Calculated properties

r2SCAN run on MgCuAl2 (Cmcm) finished: ρ_calc = 3.63 g/cm3, ΔE vs. competing phases = -27 meV/atom, cohesive energy E_c = 3.39 eV atom⁻¹, D(E_F) = 0.27 per eV per atom
PBE run on pseudobrookite magnesium dititanate finished: net magnetization = 0.00 μB/atom
r2SCAN+U run on NiMn2ReO6 (P21/c) finished: ρ_calc = 7.13 g/cm3, ΔE vs. competing phases = 46 meV/atom
r2SCAN+U run on Mn2VSbO6 (P21/c) finished: ρ_calc = 5.78 g/cm3
r2SCANh run on VReCl6 (P-31m) finished: maximum on-site magnetic moment = 2.25 Bohr magnetons, μ_0M_s = 0.00 T, min(E_non-FM) − E_FM = -146 meV per magnetic atom
spin-polarised G0W0@HSE06 run on vanadium antimonate (I41md, #109) finished: energy of the lowest unoccupied d state relative to the CBM (G0W0 on HSE06) = 1.18 eV
r2SCAN run on BaSrPI (R3m, #160) finished: net magnetization = 0.00 μB/atom
HSEsol run on Li4BaSrTe4 (P4/mmm, #123) finished: computed lowest direct bandgap = 1.89 eV, ρ_calc = 4.75 g/cm3, ΔE vs. competing phases = 61 meV/atom
DD-r2SCANH with spin-orbit coupling run on silver bismuth sulfide (Fd-3m, #227) finished: computed VBM–CBM gap = 0.86 eV [observed: AgBiS2 (alloy, Fm-3m): band gap = 0.79 eV (photothermal deflection spectroscopy)]
HSEsol run on LiNbI2Br4 (C2, #5) finished: atomic volume = 32.9 Å³/atom
r2SCAN run on NaCu4As2 (R-3m, #166) finished: E_f = -0.19 eV atom⁻¹
PBE run on silver oxide (Pmmm, #47) finished: net magnetization = 0.00 μB/atom
r2SCAN run on RbSrPd4Tl2 (C2/c, #15) finished: computed VBM–CBM gap = 0.00 eV
PBE run on tellurium (Im-3m, #229) finished: E_f = 0.31 eV atom⁻¹ [observed: Te (amorphous): formation enthalpy = 2.7 kcal/mol (298 K)]
HSE06 run on Na2PtI6 (R3, #146) finished: computed lowest direct bandgap = 1.99 eV
r2SCAN run on Sr2FeRuO6 (P4/mbm, #127) (remark: the magnetic order is undecided) finished: net magnetization = 0.70 μB/atom